First-principles data

| Compound | Space group | System | Functional | Remark | Result | experiment |
|---|---|---|---|---|---|---|
| InGa4AlSb6 (indium gallium aluminum antimonide) | P3m1 | - | PBEsol | - | formation energy -0.08 eV per atom | - |
| Pb3Pt2S4Se | Cm | - | PW91 | doubtful: it includes the strain energy of another functional's geometry | formation energy -0.29 eV per atom | - |
| Pt3NiGe2Si2 | Pm | (001)-plane biaxial strain: -3% | PET-OMat-S (machine-learned potential) | - | volume 14.9 Å³ per atom | - |
| Ta-W-Ag compound Ta3W4Ag | Pm | - | EAM (force field) | - | volume 17.0 Å³ per atom | - |
| TiTaAl2 | Pmmm | - | SevenNet-l3i5 (machine-learned potential) | without LO-TO splitting | highest zone-center phonon frequency 310 cm⁻¹ | - |
| KCoF3 (potassium cobalt fluoride) | P4/mmm | +0.8% [110] uniaxial strain | PBEsol | doubtful | density of states within about 0.4 eV of the Fermi level 0.660 states/eV per atom | - |
| monoclinic In2Ge2O7 | - | - | r2SCAN+rVV10 | - | volume 12.9 Å³ per atom | volume = 12.73 Å³/atom (300 K, diffraction) |
| Sr3HfZr2O9 (strontium hafnium zirconium oxide) | P4/mmm | +1% [001] uniaxial strain | r2SCAN | - | mean electron effective mass 0.52 electron masses | - |
| ordered Hf0.5Ti0.5O2 | I4_1/amd | - | PBE | - | formation energy -3.07 eV per atom | HfTiO4 (orthorhombic alpha-PbO2 type, disordered, Pbcn): formation enthalpy = -2034 kJ/mol (powder, 298 K, oxide-melt solution calorimetry with tabulated oxide enthalpies) |
| Mo2Ti2CN3 | R3m | keeping the Zr2Ti2CN3 lattice | r2SCAN | - | mean distance to the nearest neighbour 2.183 Å; mean distance from the Mo site to its 6 nearest neighbours 2.263 Å | - |
| Mn-Fe-Al compound MnFeAl2 | P4/mmm | -1.5% [100] uniaxial strain | PBEsol | - | density of states within about 0.2 eV of the Fermi level 0.806 states/eV per atom; mean Fermi velocity 2.633 10⁵ m/s; spin polarisation near the Fermi level -59.95 %; largest spin moment on one atom 2.081 μB; energy relative to the unstrained cell 1.681 meV/atom; uniaxial stress, positive in tension -2.719 GPa | - |
| BeCuO2 (beryllium copper oxide) | I-42d | - | PBEsol | - | net magnetic moment 0.25 μB per atom | - |
| Nb2VN3 (niobium vanadium nitride) | P-6m2 | under 8 GPa pressure | PBEsol | - | density of states within about 0.2 eV of the Fermi level 0.144 states/eV per atom | - |
| H4MgCdO4 | C2/m | - | LDA | - | computed band gap 2.23 eV | - |
| ScIn2AlN4 | P3m1 | - | PBEsol | - | elastic constant C13 107.5 GPa; elastic constant C33 225.6 GPa; elastic constant C44 52.66 GPa; Poisson's ratio (Hill average) 0.332; longitudinal speed of sound in a polycrystal 6.506 km/s; transverse speed of sound in a polycrystal 3.262 km/s | - |
| LiBiO3 (lithium bismuth oxide) | R-3c | under 8 GPa pressure | revTPSS | - | computed band gap 1.04 eV | LiBiO3 (Pccn) at ambient pressure: optical gap = 1.7 eV (diffuse reflectance) |
| CuAlSn2P4 (copper aluminum tin phosphide) | I-4 | - | PET-MAD-S 1.6 (machine-learned potential) | without LO-TO splitting | highest zone-center phonon frequency 415 cm⁻¹ | - |
| β-Sn | - | - | PBEsol | without LO-TO splitting | highest zone-center phonon frequency 134 cm⁻¹ | highest zone-centre phonon = 132.5 cm⁻¹ (β-Sn, Γ5 mode, neutron scattering) |
| Cu2WS4 (copper tungsten sulfide) | - | two-dimensional (2D) nanosheet, uniaxially strained in-plane by +2%, normal to a shortest lattice vector | PBEsol | - | hole mass (harmonic mean over directions) 0.556 m_e; energy relative to the unstrained cell 2.739 meV/atom; uniaxial stress, positive in tension 1.116 N/m | - |
| Pd5CaSe (palladium calcium selenide) | P4/mmm | - | r2SCAN+rVV10 | without LO-TO splitting | highest zone-center phonon frequency 236 cm⁻¹ | - |
| NbMoN2 (niobium molybdenum nitride) | P-3m1 | (0001)-plane biaxial strain: -2% | PET-MAD-S 1.6 (machine-learned potential) | - | volume 10.1 Å³ per atom | - |
| Li8PbO6 (lithium lead oxide) | R-3 | - | PBE+U | doubtful | hole mass (harmonic mean over directions) 1.645 m_e | - |
| RuNiGe4 (ruthenium nickel germanide) | R-3m | - | PBEsol | - | formation energy -0.17 eV per atom | - |
| Cd3SiO | Pm-3m | - | PBEsol | - | lowest optical phonon at the zone centre (negative if imaginary) -84.80 cm⁻¹ | - |